DFT results

* tetragonal Na<sub>2</sub>MoOBr<sub>5</sub> (I4mm, no. 107): hybrid DFT (HSE06) (remark: not the ground state) volume 36 Å³ per atom
* Rb2Ag2SeTe (P-6m2), -1% biaxial strain in the (10-10) plane: hybrid DFT (HSE06) (remark: without LO-TO splitting) highest phonon wavenumber at q = 0 (without LO–TO splitting) 157 cm-1
* CoNi2Zn3 (P4/mmm): DFT-PBEsol elastic constant C<sub>33</sub> 223.7 GPa, elastic constant C<sub>44</sub> 128.8 GPa, Hill-averaged Poisson ratio 0.358
* t-ZrO<sub>2</sub>, external pressure of 20 GPa: PET-OMAD-S (machine-learned potential) (remark: without LO-TO splitting) highest phonon wavenumber at q = 0 (without LO–TO splitting) 719 cm-1; vs experiment: ZrO2 (tetragonal, P42/nmc) at ambient pressure: highest zone-centre phonon 648 cm⁻¹ (powder, Raman spectroscopy)
* monoclinic ordered Cs<sub>0.4</sub>Na<sub>0.6</sub>H (C2/m, no. 12): DFT-PBEsol formation energy from the elements -0.2 eV atom⁻¹
* Cu3Au-type MnNi<sub>3</sub>, under uniaxial strain of -2% in the [110] direction: hybrid DFT (HSE06) density of states within about 0.2 eV of the Fermi energy 0.311 states/eV per atom, electron spin polarization in an energy window around E<sub>F</sub> -24.19 %, maximum local spin moment 3.930 Bohr magnetons, strain-induced change in total energy 2.950 meV/atom, axial stress under uniaxial loading (tensile positive) -4.551 GPa; vs experiment: unstrained MnNi3 (Pm-3m): ordered moment 3.18 μB (powder, for Mn, ordered, W = 0.905, neutron diffraction)
* tetragonal NbCu<sub>4</sub> (I4/m, no. 87): DFT (LDA) density of states within about 0.2 eV of the Fermi energy 0.658 states/eV per atom
* tetragonal YScSb (P4/nmm, no. 129): hybrid DFT (HSE06) (remark: without LO-TO splitting) highest phonon wavenumber at q = 0 (without LO–TO splitting) 262 cm-1